{"formula": "Mo3La4O12", "sg": "P-1", "xc": "r2SCAN+U", "cell volume per atom [A^3/atom]": 13.1}
{"formula": "double perovskite WCa3O6", "xc": "a hybrid's calculation of manganese's light (HSE06 ΔSCF on r2SCAN+U's structure, scaled to measurement)", "Mn²⁺ photoluminescence (PL) energy [eV]": 1.79}
{"formula": "SiTe3O8", "sg": "Ia-3", "xc": "HSE06", "magnetic moment per atom [Bohr magnetons per atom]": 0.00}
{"formula": "VHf12Be11CsTe12", "sg": "Cm", "xc": "r2SCAN+rVV10", "computed bandgap [eV]": 0.00}
{"formula": "CrCoMgO4", "sg": "P4122", "xc": "r2SCAN", "maximum local magnetic moment [μ_B]": 2.39, "net magnetization [T]": 0.00, "energy by which FM order is favored over the best competing order [meV per magnetic atom]": -22}
{"formula": "Zr3Li2N4(0001) slab", "sg": "P63mc", "xc": "r2SCAN", "surface formation energy [J/m2]": 0.20}
{"formula": "TaIrAu", "sg": "Pnma", "case": "(210) surface", "xc": "r2SCAN", "surface formation energy [J/m2]": 2.22}
{"formula": "RuLaSi2", "sg": "Cmcm", "xc": "r2SCAN", "shear modulus [GPa]": 71, "modulus of elasticity [GPa]": 177}
{"formula": "CsHg2", "sg": "Imma", "xc": "r2SCAN+rVV10", "cell volume per atom [A^3/atom]": 35.9}
{"formula": "LaSrTe2", "sg": "P4/mmm", "xc": "r2SCAN+rVV10", "shear modulus [GPa]": 27, "modulus of elasticity [GPa]": 68}
{"formula": "BePt5Mg3(20-21) slab", "sg": "P-62m", "xc": "r2SCAN", "surface formation energy [J/m2]": 1.66}
{"formula": "In14HfSb15", "sg": "I-4", "xc": "r2SCAN+rVV10", "remark": "the magnetic order is undecided", "magnetic moment per atom [Bohr magnetons per atom]": 0.03}
{"formula": "Lu2Ca2LiNaSi2O8F4(010) slab", "sg": "P21", "xc": "r2SCAN", "remark": "may be polar", "surface formation energy [J/m2]": 0.98}
{"formula": "VBa3Se5", "sg": "Pnma", "xc": "r2SCAN+rVV10", "magnetic moment per atom [Bohr magnetons per atom]": 0.00}
{"formula": "SbBO3", "sg": "P21/c", "xc": "r2SCAN", "magnetic moment per atom [Bohr magnetons per atom]": 0.00}
{"formula": "ZnTi2Zr3Sb3", "sg": "P63/mcm", "xc": "r2SCAN+rVV10", "average formation energy E_f for a vacancy set [eV]": 1.82}
{"formula": "chalcopyrite ZnGeP2", "sg": "I-42d", "xc": "r2SCAN+rVV10", "magnetic moment per atom [Bohr magnetons per atom]": 0.00}
{"formula": "PtHf7V8W4O48", "sg": "P1", "xc": "HSE06", "computed bandgap [eV]": 3.81}
{"formula": "Zr2Ni2Sn", "sg": "P42/mnm", "case": "(110) surface, no spin", "xc": "r2SCAN", "surface formation energy [J/m2]": 1.87}
{"formula": "TiNbO7P", "sg": "P21", "xc": "r2SCAN", "cell volume per atom [A^3/atom]": 11.4}
{"formula": "Gd8Lu4Al17Si3O45N3", "sg": "P1", "xc": "r2SCAN+U ΔSCF, scaled to measurement", "predicted lowest Ce³⁺ 4f → 5d excitation energy [eV]": 2.29}
{"formula": "AlBeF5", "sg": "Pnma", "xc": "r2SCAN", "compression modulus [GPa]": 61}
{"formula": "AlK2BrCl4", "sg": "Pbcm", "xc": "HSE06", "computed bandgap [eV]": 4.87}
{"formula": "PdAl2", "sg": "R3", "case": "no spin", "xc": "r2SCAN", "cell volume per atom [A^3/atom]": 16.2}
{"formula": "CuLiSiS3", "sg": "Cc", "xc": "r2SCAN+rVV10", "shear modulus [GPa]": 28, "modulus of elasticity [GPa]": 72}
{"formula": "Nd14O20Se", "sg": "P-3", "xc": "r2SCAN+U", "crystallographic density Dx [g/cm^3]": 7.09, "formation energy ΔEcp relative to the most competing phases [meV atom⁻¹]": 52}
{"formula": "K3BaC4N5O3", "sg": "P1", "xc": "r2SCAN", "cell volume per atom [A^3/atom]": 16.4}
{"formula": "Be3Ni9Si4", "sg": "Pm-3m", "xc": "r2SCAN", "compression modulus [GPa]": 223}
{"formula": "Mn8GdSr7Se8O48", "sg": "P1", "xc": "r2SCAN+U", "computed bandgap [eV]": 1.38}
{"formula": "Cu3NiCa6Li2As6(11-22) slab", "sg": "P-62m", "case": "non-spin-polarized", "xc": "r2SCAN+rVV10", "surface formation energy [J/m2]": 1.05}
{"formula": "ZrPt5Al", "sg": "P4/mmm", "xc": "PBEsol", "magnetic moment per atom [Bohr magnetons per atom]": 0.00}
{"formula": "Zr15AuBi16O56", "sg": "P1", "xc": "r2SCAN", "remark": "the magnetic order is undecided", "maximum local magnetic moment [μ_B]": 0.34, "net magnetization [T]": 0.01}